Compound & Symmetry & Method & Cell volume per atom [Å³ per atom] & experiment \\
\hline
KNb2Fe4P4 & I4/mmm & r2SCAN meta-GGA & 15.7 & - \\
Al7Cu25 & Fm-3m, #225 & r2SCAN meta-GGA & 12.0 & - \\
BaC2 (barium dicarbide) & Cmmm, #65 & r2SCAN meta-GGA & 19.6 & - \\
ordered CoIn0.5Al0.5O3 & C2/m, #12 & r²SCAN+U & 10.4 & - \\
B4Fe2Ta & Immm, #71 & r2SCAN meta-GGA & 8.6 & - \\
MoNaO6Si2 & P-1, #2 & r2SCAN meta-GGA & 11.0 & - \\
Mo2N (dimolybdenum nitride) & Fd-3m, #227 & r2SCAN meta-GGA & 12.0 & Mo2N (I41/amd): volume 11.76 Å³/atom (diffraction) \\
ZrWO4 & C2/m & r2SCAN meta-GGA & 11.9 & - \\
AlInO4Sr & P2_1/m, #11 & r2SCAN meta-GGA & 14.7 & - \\
Li4MgMnN4 & I-42m, #121 & r²SCANh & 9.6 & - \\
GeSSe3 & P-1, #2 & r²SCAN+rVV10 & 27.3 & - \\
AsCa2CuGe2 & R3m, #160 & r2SCAN meta-GGA & 21.8 & - \\